Calculated properties

WC gives antiperovskite Ti₃AlN (+1.5% biaxial strain parallel to (001)) an E(ε) − E(0) of 3.130 meV atom⁻¹ and a mean in-plane stress (negative in compression) of 3.121 GPa.
PBE+U gives NaBaMnF₆ (Cc, No. 9) a volume of 17.0 Å³ per atom.
PBEsol predicts that In₃Cu₅O₄ (C2/m, No. 12) has a volume of 16.0 Å³ per atom.
SCAN gives RuSi (Fm-3m) a Fermi velocity averaged over the Fermi surface of 3.778 10⁵ m/s and a ΔE relative to P213 of 759.9 meV atom⁻¹.
r²SCAN predicts that HfWN₂ (P6̄m2, No. 187) (uniaxial strain ε = -3% along [11̄00]) has an average Poisson strain of 1.064 %.
r²SCAN predicts that stage-1 rubidium graphite (uniaxial strain ε = +2.4% along [010]) has a uniaxial stress σ (positive in tension) of 13.42 GPa.
revPBE+D3(BJ) gives AuIn (P4/mmm, No. 123) (uniaxial strain ε = +3% along [001]) a lowest optical-branch frequency at the BZ center (negative for an imaginary mode) of 75.29 1/cm.
PBE0@PBE predicts that arsenic(V) fluoride (AsF₅) (I4/m, No. 87) has a calculated smallest direct gap of 6.940 eV.
PBEsol gives ScFeO₃ (P4mm, No. 99) (remark: not the ground state; doubtful) a density of states N(E) averaged over approximately E_F ± 0.2 eV of 0.307 states/eV per atom.
LAK predicts that WMo₃Te₈ (Imm2, No. 44) (-3.6% biaxial strain parallel to (001)) has a calculated energy band gap of 0.68 eV.
LDA gives MnSiCl₆ (R3, No. 146) a net magnetic moment μ of 0.62 Bohr magnetons per atom.
r²SCAN gives WTeO₆ (P4cc, No. 103) an electron effective mass of 0.33 mₑ.
PBE+D3(BJ) predicts that Zr₃Se₂Te₄ (P3m1, No. 156) has a density of states N(E) averaged over approximately E_F ± 0.2 eV of 0.287 states/eV per atom.
r²SCAN predicts that HfSnS3O (Cm) has a smallest first-neighbour distance of hafnium of 1.909 Å and a longest Hf bond length in the first coordination shell of 2.217 Å.
PBEsol gives CuCl (I41/amd) (+0.8% uniaxial strain along [100]) a volume of 20.3 Å³ per atom. Experimentally, unstrained CuCl (P63mc) has a volume of 21.25 Å³/atom (diffraction).
WC gives Heusler VMn₂Al (remark: doubtful) a density of states N(E) averaged over approximately E_F ± 0.2 eV of 0.714 states/eV per atom, a Fermi velocity averaged over the Fermi surface of 2.237 10⁵ m/s, a spin polarisation in the vicinity of the Fermi level of -91.05 % and a highest spin magnetic moment among all atomic sites of 1.298 μB. Experimentally, it has an ordered moment of 1.5 μB (L21, for Mn, 298 K, neutron powder diffraction).
optB88-vdW predicts that IrCu (R3̄m, No. 166) has a calculated energy band gap of 0.00 eV.
PBE+D3(BJ) gives ZrS2 (P-3m1) (-1.5% biaxial strain in the (0001) plane, other dimensions held) a calculated energy band gap of 0.53 eV. In the lab, ZrS2 (P-3m1) shows a band gap of 1.68 eV (n-type).
r²SCAN predicts that Zr₂TiPtSi₄ (Pm, No. 6) (+1% biaxial strain parallel to (100)) has a density of states N(E) averaged over approximately E_F ± 0.2 eV of 0.442 states/eV per atom, an E(ε) − E(0) of 1.779 meV atom⁻¹ and a mean in-plane stress (negative in compression) of 1.480 GPa.
PBE+D3(BJ) predicts that Ga8P5As3 (Pm) has an enthalpy of formation of -0.35 eV per atom.
RPBE gives TiTaCo₆ (P4/mmm, No. 123) (uniaxial strain ε = +3.6% along [100]) a density of states N(E) averaged over approximately E_F ± 0.2 eV of 1.219 states/eV per atom, an E(ε) − E(0) of 9.847 meV atom⁻¹ and a uniaxial stress σ (positive in tension) of 7.508 GPa.
r²SCAN gives Li₂AgBi (Fm3̄m, No. 225) a density of states N(E) averaged over approximately E_F ± 0.2 eV of 0.288 states/eV per atom and a Fermi velocity averaged over the Fermi surface of 6.771 10⁵ m/s.
PBE gives Cs₂ZnS₂ (Ibam, No. 72) ((001)-plane biaxial strain: +4.5%, cell clamped out of plane) an E(ε) − E(0) of 14.33 meV atom⁻¹ and a mean in-plane stress (negative in compression) of 1.252 GPa.
PET-OMat-S (machine-learned potential) predicts that KSbO₂S (P4mm, No. 99) has a lowest optical-branch frequency at the BZ center (negative for an imaginary mode) of 96.45 1/cm.
HSE06 gives SrTiN₂ (P4/nmm, No. 129) a calculated energy band gap of 1.91 eV. When it is measured, the band gap is 1.63 eV (polycrystal, optical absorption edge).
AM05 gives Pt₃CdO₆ (Cmmm, No. 65) (remark: doubtful: it includes the strain energy of another functional's geometry) an enthalpy of formation of -0.71 eV per atom.
PET-OMat-S+D3(BJ) (machine-learned potential) gives Sr₂BiAsO₆ (I4/m, No. 87) (-3% biaxial strain parallel to (001)) a volume of 13.3 Å³ per atom.
vdW-DF-cx gives a two-dimensional crystal of SnPt₂S₂Te₃Se (uniaxial strain of -1.2% parallel to the shortest primitive vector) (remark: doubtful) a valence band maximum below the vacuum level of 5.42 eV.
PET-OMat-S (machine-learned potential) gives GeSiO₄ (P4̄2₁m, No. 113) (+2.4% biaxial strain parallel to (001)) an E(ε) − E(0) of 10.32 meV atom⁻¹ and a mean in-plane stress (negative in compression) of 7.333 GPa.
HSE06@PBE predicts that CdZnSSe (Pmm2) has a calculated energy band gap of 1.76 eV. Experimentally, Cd0.5Zn0.5S0.5Se0.5 (wurtzite, P63mc) has a band gap of 2.43 eV (film, 300 K, optical transmission).
r²SCAN predicts that Y₂OTe₂ (P6̄m2, No. 187) has a directionally averaged hole effective mass (harmonic mean) of 0.564 mₑ.
PET-OMAD-S (machine-learned potential) gives rock-salt RbI (Fm-3m) (at 3 GPa) a volume of 40.6 Å³ per atom. Measurements on RbI (Fm-3m) at ambient pressure find a volume of 49.47 Å³/atom (diffraction).